First-principles data

Task: estimate the RPA@r²SCAN result for TaRu3B (Pm-3m).
Answer: ΔEf -0.3 eV per atom

Q: What does r²SCAN give for LaIr3Ni2 (P6/mmm)?
A: The ΔEf is -0.5 eV per atom.

Q: What does PET-OMat-S (machine-learned potential) give for SrPbCu₂As₂ (P3̄m1, #164)?
A: The ΔEf is -0.4 eV per atom.

Q: What does N12 give for CsRbSc₂O₄ (P6̄m2, #187) (remark: doubtful: it includes the strain energy of another functional's geometry)?
A: The ΔEf is -2.5 eV per atom.

Task: estimate the OFR2 result for TaPd₂In (P4/mmm, #123).
Answer: ΔEf -0.4 eV per atom

Q: What does r²SCAN give for LaGaO₃ (P6₃/mmc, #194)?
A: The ΔEf is -2.8 eV per atom.

Task: estimate the r²SCAN result for Mg2Y2Ag3Au (I4mm).
Answer: ΔEf -0.4 eV per atom

Task: estimate the PBEsol result for TiNiGe (P6̄2m, #189).
Answer: ΔEf -0.7 eV per atom

Task: estimate the SCAN result for ScTaO₄ (I4̄m2, #119).
Answer: ΔEf -3.5 eV per atom

Q: What does r²SCAN+rVV10 give for PtIrAl2 (I-4m2)?
A: The ΔEf is -0.8 eV per atom.

Task: estimate the HSE06 result for Li₄Ge₄As₃P (R3m, #160).
Answer: ΔEf -0.3 eV per atom

Q: What does r²SCAN give for Ag₇AuSn₂Sb₂ (Fmm2, #42)?
A: The ΔEf is 0.0 eV per atom.

Task: estimate the r²SCAN+SOC result for Ti2Ta2N3 (I4/mmm).
Answer: ΔEf -1.5 eV per atom

Experiment gives Ti2N (P42/mnm) a formation enthalpy of -397.4 kJ/mol (handbook value quoted as experimental).
Task: estimate the PBEsol result for Ti₂N (P6₃/mmc, #194).
Answer: ΔEf -1.0 eV per atom

Q: What does PBEsol give for LiLaOS (P4/nmm, #129)?
A: The ΔEf is -2.5 eV per atom.

Task: estimate the r²SCAN result for Ti₃VSi₄ (Pmmm, #47).
Answer: ΔEf -0.5 eV per atom

Q: What does HSE06 give for Li5GaO4 (P2/m)?
A: The ΔEf is -1.9 eV per atom.

Task: estimate the PBEsol result for BaLaH₅ (C2/c, #15).
Answer: ΔEf -0.5 eV per atom

Task: estimate the RPA@r²SCAN result for TiMnCoGe (F4̄3m, #216).
Answer: ΔEf -0.4 eV per atom

Task: estimate the optB88-vdW result for MgCdHg₄Te₆ (P3m1, #156) (remark: doubtful: it includes the strain energy of another functional's geometry).
Answer: ΔEf -0.3 eV per atom

Task: estimate the optB88-vdW result for W2RuAg (Cmmm).
Answer: ΔEf 0.4 eV per atom

Q: What does LDA give for HfTi3Ga2 (P-3m1) (remark: doubtful: it includes the strain energy of another functional's geometry)?
A: The ΔEf is -0.4 eV per atom.

Task: estimate the BLYP result for IrNiSi₂ (Pmm2, #25).
Answer: ΔEf -0.3 eV per atom

Q: What does r²SCAN+SOC give for ordered PdSi₀.₇₅Ge₀.₂₅ (Pm, #6)?
A: The ΔEf is -0.5 eV per atom.